Computed values

## InAlSb2 [P3m1]
HSE12s results
calculated E_g (direct): 1.057 eV

## Sr2RhGaN [P4/mmm]
r2SCAN results
formation enthalpy: -0.5 eV/atom

## ordered Mg0.75Zn0.25S [R3m]
HSE06 results
calculated energy gap: 3.9 eV

## Zr2FeIn [P4/mmm]
optB86b-vdW results
net magnetization: 0.2 μB per atom

## Ca6Al2O [C2/m]
HSE06 results
mean density of states in a window of roughly ±0.2 eV centred on E_F: 0.637 states/eV per atom

## CsNbO3 [P4mm]
SCAN results
volume per atom: 18 Å3/atom
lab value: CsNbO3 (P21/c): volume = 18.67 Å³/atom (diffraction)

## TiRhGe [P-62m]
PET-MAD-S 1.6 (machine-learned potential) results
min. optical phonon freq. at Γ (imag. as negative): -53.84 1/cm

## Sr4GeTe5 [I4/mmm], with the lattice vectors of Sr4SnTe5
HSE06 results
calculated E_g (direct): 1.633 eV

## TiIrPtNi [Pmmm]
LDA results
formation enthalpy: -0.7 eV/atom

## LaInTe2 [R3m], -1% uniaxial strain along [11-20]
PBEsol results
volume per atom: 36 Å3/atom

## Ir4Mg4AlB [C2/m]
BEEF-vdW results
mean density of states in a window of roughly ±0.2 eV centred on E_F: 0.333 states/eV per atom

## MoIr4Al5 [P4/mmm]
OFR2 results
volume per atom: 14 Å3/atom

## wurtzite CdTe
DD-RSH-CAM results
calculated E_g (direct): 1.777 eV
lab value: CdTe (wurtzite, P63mc): band gap = 1.53 eV (nanostructure, micro-photoluminescence)

## ordered Hf0.5Zr0.5O2 [Cmmm], pressurized to 3 GPa
revM06 results
calculated energy gap: 7.4 eV

## ordered Cd0.5Hg0.5O [R-3m]
r2SCAN results
elastic tensor component C11: 103.9 GPa
elastic tensor component C12: 56.89 GPa
elastic tensor component C13: 81.41 GPa
elastic tensor component C33: 285.3 GPa
elastic tensor component C44: -0.75 GPa

## akimotoite (MgSiO3) [R-3]
PBEsol results
volume per atom: 9 Å3/atom
lab value: volume = 8.75 Å³/atom (diffraction)

## ordered In0.2Ga0.8P [R3m]
HISS results
calculated energy gap: 2.3 eV

## VNi [Cmmm]
RPA@r2SCAN results
remark: doubtful: it includes the strain energy of another functional's geometry
formation enthalpy: -0.1 eV/atom

## Ba2RuRhGe2 [P-4m2], [100] axis strained by +1%, remaining dimensions unchanged
HSE06 results
min. optical phonon freq. at Γ (imag. as negative): 63.39 1/cm

## Sc2In2YN5 [R3m]
MN12-SX results
calculated energy gap: 2.3 eV

## Mo2AuC [R3m]
PBEsol results
Debye temperature derived from elastic moduli: 358.7 K

## TiSn2Te6 [P-31m]
LDA results
remark: doubtful: it relaxed to a cell whose proportions differ from the given one's by over 8%
min. optical phonon freq. at Γ (imag. as negative): 32.66 1/cm

## cubic ZrC
LDA results
formation enthalpy: -1.0 eV/atom
lab value: formation enthalpy = -197 kJ/mol (fcc metal sublattice, 298 K)

## IrAl [P3m1]
HSE06 results
mean density of states in a window of roughly ±0.2 eV centred on E_F: 0.428 states/eV per atom